DFT results

1. Sc₂GeTe₄ (Fd3̄m): PBEsol hole effective mass mh* harmonically averaged over directions 0.255 mₑ, GH 7.81 GPa, isotropic Young's modulus in the Voigt–Reuss–Hill (VRH) scheme 22.09 GPa, elastic stiffness coefficient c11 52.68 GPa, elastic stiffness coefficient c12 38.06 GPa
2. TaTi7N4 (P3m1): PBEsol density of states within about 0.4 eV of the Fermi energy 0.719 states/eV per atom
3. LaAlF₆ (Fm3̄m), +2% uniaxial strain along [110]: HSE06 theoretical minimum vertical band gap 9.221 eV, strain energy per atom 1.118 meV atom⁻¹, uniaxial normal stress (compression negative) 1.036 GPa
4. CsGeBiI₆ (P312): HISS theoretical energy band gap 3.38 eV
5. chromium trifluoride (Pm3̄m): PBEsol net spin moment 0.75 μ_B/atom
6. Mn4FeRu3Ni4Ga4 (P-43m), +1.5% uniaxial strain along [111]: AM05 net spin moment 1.01 μ_B/atom
7. GeSi7C2 (R3m): r2SCAN lattice constant a 3.573 Å, unit-cell parameter c 44.48 Å, density 2.970 g/cm3, avg. NN distance rNN 2.121 Å, shortest Ge–neighbor distance in the first coordination shell 1.996 Å, longest Ge–X distance (X = first-shell neighbor) 2.152 Å
8. Pb₂HgSnTe₄ (P2/m): HSE06 (remark: doubtful: it includes the strain energy of another functional's geometry) ΔEf -0.29 eV atom⁻¹
9. Ga2PAs (P-4m2), on the lattice of In2PAs: PBEsol softest optical mode frequency at q = 0 (negative if unstable) 88.61 1/cm
10. 2H-YCuO₂ (P6₃/mmc), -3% biaxial strain in the (0001) plane: HSE06 strong-absorption onset (α = 10 μm⁻¹) 4.210 eV, 589 nm reflectivity 11.41 %, n at 589 nm 2.020, absorption index k at 589 nm 0.000, n at 193 nm 1.654, absorption index k at 193 nm 0.702
11. hexagonal Ni₃In: PBEsol theoretical energy band gap 0.00 eV; vs experiment: band gap = 0 eV (a metal, no gap)
12. Na₂TiWN₄ (I4̄): WC average volume per atom 14.8 A^3/atom
13. Pb₃SnS₄ (C2/m), C2/m order with 46% unlike pairs: HSE06 theoretical energy band gap 0.30 eV
14. Hg3ZnS2Se2 (Cmm2): mBEEF ΔEf -0.32 eV atom⁻¹
15. AgAl₄ (R3̄m), -1.2% uniaxial strain along [1-100]: HSE06 theoretical energy band gap 0.00 eV
16. TiNi₅ (C2/m): PET-OMat-S (machine-learned potential) K0 191 GPa